[DFT-HSE06] BeCdGe2As4 (I-4), +2% uniaxial strain along [001], other dimensions held (remark: without LO-TO splitting): highest Γ-point phonon frequency = 468 cm^-1
[DFT-PBEsol] Cd4SbAsBr2 (I-4), on the lattice of Cd4SbAsI2 (remark: without LO-TO splitting): highest Γ-point phonon frequency = 215 cm^-1
[DFT-PBEsol] V2Ru (P-3m1) (remark: without LO-TO splitting): highest Γ-point phonon frequency = 289 cm^-1
[PET-OMat-S (machine-learned potential)] Heusler MnCo2Ge, -4.5% biaxial strain in the (001) plane, other dimensions held (remark: without LO-TO splitting): highest Γ-point phonon frequency = 316 cm^-1
[GFN1-xTB (tight binding)] ordered Sn0.25Si0.75 (Cm), +3% biaxial strain in the (001) plane (remark: without LO-TO splitting): highest Γ-point phonon frequency = 456 cm^-1
[DFT-PBEsol] RhPdZnAl (P4mm) (remark: without LO-TO splitting): highest Γ-point phonon frequency = 332 cm^-1
[DFT-HSE06] YMnPb (P63/mmc), on the lattice of ScMnPb (remark: doubtful; without LO-TO splitting): highest Γ-point phonon frequency = 203 cm^-1
[PET-OMat-S (machine-learned potential)] Ir2CuNiAl4 (C222) (remark: without LO-TO splitting): highest Γ-point phonon frequency = 495 cm^-1
[DFT-HSE06] Sc2MnAuC (P4/mmm), at 6 GPa (remark: not the ground state; without LO-TO splitting): highest Γ-point phonon frequency = 687 cm^-1
[PET-OMat-S+D3(BJ) (machine-learned potential)] Li2AcGaSe3S (Cm) (remark: without LO-TO splitting): highest Γ-point phonon frequency = 378 cm^-1
[DFT-r2SCAN] CdMg2STe2 (C222) (remark: without LO-TO splitting): highest Γ-point phonon frequency = 307 cm^-1
[PET-OMAD-S (machine-learned potential)] AlTaO4 (F-43m), on the lattice of AlVO4 (remark: without LO-TO splitting): highest Γ-point phonon frequency = 1246 cm^-1
[DFT-PBEsol] Sr2RuAgSi2 (P-4m2) (remark: without LO-TO splitting): highest Γ-point phonon frequency = 321 cm^-1
[BEEF-vdW] HgCd3O4 (Pmmm), +3% uniaxial strain along [010], other dimensions held (remark: without LO-TO splitting): highest Γ-point phonon frequency = 365 cm^-1
[DFT-PBEsol] HfIrCu (Cmcm), +1.6% biaxial strain in the (010) plane (remark: without LO-TO splitting): highest Γ-point phonon frequency = 223 cm^-1
[rev-vdW-DF2] S (Cmme) (remark: without LO-TO splitting): highest Γ-point phonon frequency = 710 cm^-1 [observed: S (orthorhombic (rhombic), Fddd): highest zone-centre phonon = 477 cm⁻¹ (100 K, Raman-active Ag internal mode, Raman scattering)]
[SevenNet-l3i5 (machine-learned potential)] ordered SnS0.25Se0.5Te0.25 (P4/mmm) (remark: without LO-TO splitting): highest Γ-point phonon frequency = 164 cm^-1
[DFT-PBEsol] ordered Hf0.5Zr0.5B2 (P6/mmm) (remark: without LO-TO splitting): highest Γ-point phonon frequency = 810 cm^-1
[DFT-r2SCAN] BaCaMgTe3 (Cmcm), -3% biaxial strain in the (100) plane (remark: without LO-TO splitting): highest Γ-point phonon frequency = 281 cm^-1
[MACE-MPA-0 (machine-learned potential)] Sc2Zn3Ge (R-3m) (remark: without LO-TO splitting): highest Γ-point phonon frequency = 253 cm^-1
[DFT-HSE06] CaScAu2Ga2 (P-3m1), on the lattice of SrScAu2Ga2 (remark: without LO-TO splitting): highest Γ-point phonon frequency = 216 cm^-1
[SevenNet-0 (machine-learned potential)] W3As4 (I4/mmm) (remark: doubtful: it relaxed to a cell whose proportions differ from the given one's by over 8%; without LO-TO splitting): highest Γ-point phonon frequency = 227 cm^-1
[DFT-PBEsol] ordered Si0.5Ge0.5 (Imm2), -1.6% biaxial strain in the (001) plane (remark: without LO-TO splitting): highest Γ-point phonon frequency = 474 cm^-1 [observed: Si0.5Ge0.5 (diamond-type random alloy, Fd-3m): highest zone-centre phonon = 490 cm⁻¹ (film, 300 K, Raman scattering)]
[PET-OMat-S (machine-learned potential)] Pd4Si (Cmmm) (remark: without LO-TO splitting): highest Γ-point phonon frequency = 339 cm^-1